Calculated properties

Calculations on Ba2HgP2 in Cmc21 with PET-OMAD-S (machine-learned potential) yield a volume of 29.6 Å³ per atom.
Calculations on Ag2TcF6 (silver technetium fluoride) in P-3m1 with PET-MAD-S 1.6 (machine-learned potential) yield a Hill-averaged shear modulus GH of 5.64 GPa, a Hill Young's modulus EH of 16.41 GPa, a C11 of 88.19 GPa, a C12 of 58.15 GPa, a C13 of 46.40 GPa and a C33 of 68.61 GPa.
Calculations on Pb4SnSe4Te in R3m with PBEsol yield a volume of 28.9 Å³ per atom.
With HSE06+BSE, we obtain for BNH5F in Cmc21 a binding energy of the first direct exciton of 2.233 eV, an excitation energy of the lowest-lying bright excitonic state of 5.542 eV, a lowest photon energy hν with α ≥ 10 μm⁻¹ of 5.514 eV, a power reflection coefficient at 589 nm of 5.306 % and a refractive index at 589 nm of 1.599.
Calculations on MgTa2B6 (magnesium tantalum boride) in P6/mmm with PET-OMat-S (machine-learned potential) yield a volume of 9.2 Å³ per atom.
With LDA, we obtain for SrPbO3 in Pm-3m (remark: doubtful: it includes the strain energy of another functional's geometry) an E_form of -1.88 eV/atom. Experiment gives SrPbO3 (Pnma) a formation enthalpy of -949.4 kJ/mol (powder, 298.15 K, isoperibol solution calorimetry in 6M HCl).
Calculations on Pb7S6Se in R-3 with PET-MAD-S 1.6 (machine-learned potential) yield a Hill-averaged shear modulus GH of 26.53 GPa, a Hill Young's modulus EH of 68.55 GPa, a C11 of 89.05 GPa, a C12 of 31.58 GPa, a C13 of 44.42 GPa and a C33 of 75.25 GPa.
Calculations on TaNb2Mo3 in I4/mmm (I4/mmm order with 56% unlike pairs) with PBEsol yield a DOS near EF (about ±0.4 eV) of 0.689 states/eV per atom and a relative energy E_rel (reference: P4/mmm ordering) of 0.609 meV atom⁻¹.
Calculations on Pb2CdSnS4 (lead cadmium tin sulfide) in R3m with PBEsol yield a theoretical direct band gap of 0.297 eV.
Calculations on C4H6O4 in P21/c with r²SCAN+rVV10 yield an E_form of -0.61 eV/atom.
Calculations on SnPt3Se8 (tin platinum selenide) in C2/m with LDA (remark: doubtful: the gap is so narrow that the bands may be crossed or inverted) yield a theoretical band-gap energy of 0.10 eV.
Calculations on the Hf-Ta-Nb-Ru compound HfTa3Nb2Ru6 in P4mm with HSE06 yield a DOS near EF (about ±0.4 eV) of 0.549 states/eV per atom.